DFT results

## Au$_{4}$In$_{3}$Sn (space group #25)
DFT-PBE results
volume: 22.1 Å3/atom

## IrSi$_{2}$ (space group #225), +2.4% uniaxial strain along [001]
optB88-vdW results
volume: 16.0 Å3/atom

## Sc$_{2}$Ga$_{2}$SiO$_{8}$ (space group #12)
DFT-PBEsol results
volume: 11.6 Å3/atom

## BaSrTi$_{2}$O$_{6}$ (space group #225), -3% uniaxial strain along [111]
CHGNet 0.3.0 (machine-learned potential) results
volume: 12.5 Å3/atom

## CuCoPtNi (space group #47), +0.75% biaxial strain in the (100) plane
EAM (force field) results
volume: 11.8 Å3/atom

## Ni
DFT-r2SCAN results
volume: 10.5 Å3/atom
experiment: volume = 10.94 Å³/atom (diffraction)

## MnCo$_{6}$ (space group #63)
MEAM (force field) results
volume: 11.4 Å3/atom

## Au$_{3}$Cd (space group #221), at 6 GPa
DFT-PBE results
volume: 17.8 Å3/atom
experiment: Au3Cd (P4/mmm) at ambient pressure: volume = 17.46 Å³/atom (diffraction)

## TaNbC (space group #156), +1% uniaxial strain along [1-100]
PET-OMAD-S (machine-learned potential) results
volume: 13.8 Å3/atom

## KCl
PW91 results
volume: 32.0 Å3/atom
experiment: volume = 30.94 Å³/atom (diffraction)

## YCuV$_{3}$O$_{8}$ (space group #156)
PBE+U results
volume: 11.8 Å3/atom

## HfTi$_{2}$CN$_{2}$ (space group #156)
DFT-PBEsol results
volume: 10.3 Å3/atom